Calculated properties

RhPt2NaO6 [No. 146] by r2SCAN -> volume per atom 13.9 Å³/atom
Li7V2O4F7 [C2] by r²SCAN+U -> volume per atom 9.6 Å³/atom
V2LiO5 [No. 6] by r2SCAN -> volume per atom 11.1 Å³/atom; vs measured: V2LiO5 (Cmcm): volume 12.53 Å³/atom (diffraction)
YKCs2Br6 [No. 14] by r²SCAN+rVV10 -> volume per atom 38.8 Å³/atom
AlHfTaO6 [P-31c] by PBE -> volume per atom 11.0 Å³/atom
FeMn2Ge [No. 216] by r2SCAN -> volume per atom 12.9 Å³/atom
Al5Mn8Ta3 [No. 139] by r2SCAN -> volume per atom 14.6 Å³/atom
LiNa5SbP [No. 187] by r2SCAN -> volume per atom 24.3 Å³/atom